First-principles data

Q: What does GGA-PBEsol give for Mg2Mn3O8 (space group C2/m)?
A: The density is 4.356 g cm⁻³, the average nearest-neighbour interatomic distance is 1.898 Å, the unit-cell edge length a is 10.12 Å, the unit-cell edge length b is 5.673 Å, the lattice constant c is 4.799 Å and the β (conventional cell) is 109.2 °.

Task: estimate the vdW-DF-cx result for ScInN₂ (space group R-3m).
Answer: me* 0.39 mₑ

Experimentally, NbN (Fm-3m) has a volume of 10.52 Å³/atom (diffraction).
Task: estimate the GGA-PBE result for NbN (space group Fm-3m).
Answer: volume 10.8 Å³/atom

Task: estimate the GGA-PBEsol result for HfNiSi (space group F-43m) (+0.75% uniaxial strain along [001]).
Answer: calculated direct gap Eg,dir 1.091 eV

Task: estimate the GFN1-xTB (tight binding) result for B₃P₂N (space group Cmc2₁).
Answer: longitudinal sound velocity vl (polycrystalline) 11.78 km s⁻¹, aggregate shear-wave velocity VS 7.347 km s⁻¹ and θD^el 1124 K

Task: estimate the PET-OMat-S (machine-learned potential) result for Au₂Si (space group P6₃/mmc) (remark: doubtful: it relaxed to a cell whose proportions differ from the given one's by over 8%).
Answer: volume 17.3 Å³/atom

Q: What does GGA-PBEsol give for Sr₂InVS₆ (space group Pmm2) (at 2 GPa)?
A: The volume is 22.9 Å³/atom.

Task: estimate the GGA-PBEsol result for Zr2AgNi (space group P4/mmm).
Answer: density 8.339 g cm⁻³, average nearest-neighbour interatomic distance 2.787 Å, unit-cell edge length a 2.965 Å, lattice constant c 7.905 Å and ⟨dNN⟩ (Ag site, 14-fold coordination) 3.151 Å

Task: estimate the GGA-PBEsol result for a sheet of TiZrPTe2 (+2.4% uniaxial strain in its plane, at right angles to a shortest lattice vector).
Answer: WF 5.07 eV

Task: estimate the rigid-ion Morse (force field) result for SnSi₃O₈ (space group Pmmm) (+1% biaxial strain in the (001) plane).
Answer: volume 9.4 Å³/atom

Task: estimate the GGA-PBEsol result for Pb₃C₂Ge (space group Cm).
Answer: volume 22.2 Å³/atom

Q: What does GFN1-xTB (tight binding) give for TaW3Se8 (space group Pmm2)?
A: The bulk modulus K is 56 GPa.

Task: estimate the DFT-LDA result for RbKH4N2 (space group Pm) (-0.75% uniaxial strain along [100]).
Answer: calculated bandgap 2.09 eV

As measured, FeBr2 (P-3m1) has a saturation moment per atom of 1.416 μB (in a saturating field, 4.2 K, magnetization above the metamagnetic transition at 3.15 T).
Task: estimate the r2SCAN meta-GGA result for CdI2-type FeBr₂ (space group P-3m1).
Answer: magnetic moment per atom 0.00 μB/atom

Task: estimate the GGA-PBE result for Mg₄Cu₃O₇ (space group R-3m).
Answer: density of electronic states g(E) within roughly 0.4 eV on either side of the Fermi level 0.442 states/eV per atom

When Fe (Im-3m) is measured, the C12 is 135.4 GPa (single crystal, 300 K), the C44 is 117 GPa (bcc), the ordered moment is 2.22 μB (bcc, for Fe, polarised neutron diffraction), the Poisson's ratio is 0.28 (α, bcc), the longitudinal speed of sound is 5950 m/s (polycrystal, electrolytic) and the transverse speed of sound is 3.23 km/s (polycrystal, 293 K).
Task: estimate the r2SCAN meta-GGA result for alpha-Fe.
Answer: C12 162.9 GPa, C44 100.8 GPa, maximum local spin moment 2.736 μ_B, Voigt-Reuss-Hill Poisson ratio ν_VRH 0.343, longitudinal sound velocity vl (polycrystalline) 5.877 km s⁻¹ and aggregate shear-wave velocity VS 2.872 km s⁻¹

Q: What does PET-MAD-S 1.6 (machine-learned potential) give for a sheet of PbHgSe2 (+0.75% biaxial strain in its plane) (remark: without LO-TO splitting)?
A: The top zone-centre optical mode is 172 cm^-1.

Q: What does PET-OMAD-S (machine-learned potential) give for YSi₂ (space group P6/mmm)?
A: The E_f is -0.62 eV atom⁻¹.

Task: estimate the r2SCAN meta-GGA result for an ultrathin sheet of SnSSe (on the lattice of WSSe).
Answer: density of electronic states g(E) within roughly 0.2 eV on either side of the Fermi level 0.606 states/eV per atom

Q: What does RPBE give for Y₂TiAlO₆ (space group P4/mmm)?
A: The density of electronic states g(E) within roughly 0.2 eV on either side of the Fermi level is 0.315 states/eV per atom.

Q: What does PET-OMAD-S (machine-learned potential) give for WVGe₂ (space group Pmm2)?
A: The bulk modulus K is 182 GPa.

Q: What does SevenNet-l3i5+D3(BJ) (machine-learned potential) give for CaZrO3 (space group P3m1) (+1% biaxial strain in the (0001) plane) (remark: without LO-TO splitting)?
A: The top zone-centre optical mode is 629 cm^-1.

Experimentally, BeTe (F-43m) has a density of 5.09 g/cm³.
Task: estimate the GGA-PBEsol result for wurtzite BeTe.
Answer: density 5.136 g cm⁻³, average nearest-neighbour interatomic distance 2.427 Å, unit-cell edge length a 3.953 Å, lattice constant c 6.528 Å and ⟨dNN⟩ (Be site, 4-fold coordination) 2.430 Å

Q: What does r2SCAN meta-GGA give for Hf₂VCN₂ (space group Imm2) (-4.5% biaxial strain in the (010) plane, other dimensions held) (remark: not the ground state; doubtful)?
A: The average nearest-neighbour interatomic distance is 2.085 Å, the d_min(Hf–first shell) is 2.107 Å and the longest Hf–neighbour distance in the first coordination sphere is 2.230 Å.

Q: What does r2SCAN meta-GGA give for HgMgSe₂ (space group P3m1) (P3m1 order with 38% unlike pairs)?
A: The density is 5.697 g cm⁻³, the average nearest-neighbour interatomic distance is 2.608 Å, the unit-cell edge length a is 4.305 Å and the lattice constant c is 27.81 Å.

Q: What does PBE+D3(BJ) give for rhombohedral Sb (space group R-3m)?
A: The density of electronic states g(E) within roughly 0.2 eV on either side of the Fermi level is 0.072 states/eV per atom.

Q: What does GGA-PBEsol give for CsPbF₃ (space group Pm-3m) (on the lattice of CsCaF3)?
A: The me* is 0.30 mₑ.

Task: estimate the PBE+D3(BJ) result for NbSnSe2Te2 (space group P2/m).
Answer: volume 26.4 Å³/atom

Q: What does PW91 give for Li₄NaF₅ (space group I4/mmm) (+1.12% shear strain between [001] and [100])?
A: The calculated direct gap Eg,dir is 7.996 eV.

Task: estimate the DFT-LDA result for Ge2Al2Te5 (space group P-3m1).
Answer: volume 26.0 Å³/atom

Q: What does GGA-PBE give for NbGe (space group Fm-3m)?
A: The C44 is 22.31 GPa, the Voigt-Reuss-Hill Poisson ratio ν_VRH is 0.334, the longitudinal sound velocity vl (polycrystalline) is 5.294 km s⁻¹, the aggregate shear-wave velocity VS is 2.641 km s⁻¹ and the θD^el is 334.4 K.

Task: estimate the TPSS result for InGa₂AlSb₄ (space group Pmm2) (at 6 GPa).
Answer: calculated direct gap Eg,dir 0.748 eV